Simulation summary

Co2Ge3S8 [P-4] | r²SCAN | magnetization M 0.00 μ_B/atom
Mo<sub>2</sub>FeCoPt<sub>4</sub> [P4/mmm, No. 123] | r²SCAN | shear modulus 132 GPa | Young modulus 336 GPa
Sr<sub>3</sub>Lu(BO<sub>3</sub>)<sub>3</sub> [R-3, No. 148] | HSE06 | magnetization M 0.00 μ_B/atom
MgBe(SeO<sub>4</sub>)<sub>2</sub> [P-4, No. 81] | HSE06 | calculated bandgap 6.34 eV
Zn2SiO4-III [Pnma], no spin | r²SCAN | volume per atom 12.4 A^3/atom [measured: Zn2SiO4 (R-3): volume = 12.52 Å³/atom (diffraction)]
Cs<sub>3</sub>MgInSn<sub>3</sub> [P2<sub>1</sub>2<sub>1</sub>2<sub>1</sub>, No. 19] | HSEsol | calculated bandgap 1.30 eV
Sc3AsO6 [P-1] | r2SCAN+rVV10 | D<sub>calc</sub> 4.20 g/cm3 | energy above the lowest-energy combination of other phases 13 meV atom⁻¹ | crystal binding energy relative to isolated atoms 6.53 eV atom⁻¹
Ti<sub>2</sub>Co<sub>3</sub>CuGa<sub>2</sub> [P4<sub>2</sub>/mcm, No. 132] | r²SCAN | bulk modulus B 161 GPa
Cu<sub>5</sub>InTe<sub>4</sub> [P1, No. 1] | r2SCAN+rVV10 | D<sub>calc</sub> 6.80 g/cm3 | energy above the lowest-energy combination of other phases 66 meV atom⁻¹ | crystal binding energy relative to isolated atoms 3.44 eV atom⁻¹ | electronic density of states at the Fermi level N(E<sub>F</sub>) 0.02 per eV per atom
B20 PtAl | r²SCAN | E<sub>f</sub> -1.11 eV atom⁻¹ [measured: formation enthalpy = -47.95 kcal/mol (298 K)]
HfMo<sub>2</sub>Mn [Cm, No. 8] | r²SCAN | E<sub>f</sub> -0.01 eV atom⁻¹
ZnBeBPN4 [I-4] | r²SCAN | bulk modulus B 256 GPa